DFT results

## SnBiSbTe4 in P2/m, sheet, 1 layer
HSE06 results
calculated smallest direct gap: 1.079 eV

## SrCaNI in R-3m, (11-20) surface plane, 7.7 Å film
HSE06 results
calculated smallest direct gap: 1.968 eV

## LuBiO2 in R-3m, (11-20) surface plane, 3.4 Å film
r²SCAN results
remark: doubtful: the gap is so narrow that the bands may be crossed or inverted
calculated smallest direct gap: 0.131 eV

## Mg2PbS3 in P-3m1, (11-20) surface plane, 5.7 Å film
WC results
calculated smallest direct gap: 0.209 eV

## Rb3AuSn4 in Pmmn, (001) surface, 13.1 Å film
HSE06 results
calculated smallest direct gap: 0.565 eV

## BaAl2Ti2O8 in P-3, (10-11) surface plane, 8.2 Å film
HSE06 results
calculated smallest direct gap: 5.764 eV

## Li4SrAs2 in R-3m
HISS results
calculated smallest direct gap: 2.470 eV
hole mass (harmonic mean over directions): 0.376 m_e

## CdZnSSe in Pm, (010) surface plane, 6.0 Å film
HSE06 results
calculated smallest direct gap: 3.075 eV
measured: Cd0.5Zn0.5S0.5Se0.5 (wurtzite, P63mc): band gap 2.45 eV (film, 300 K, optical transmission)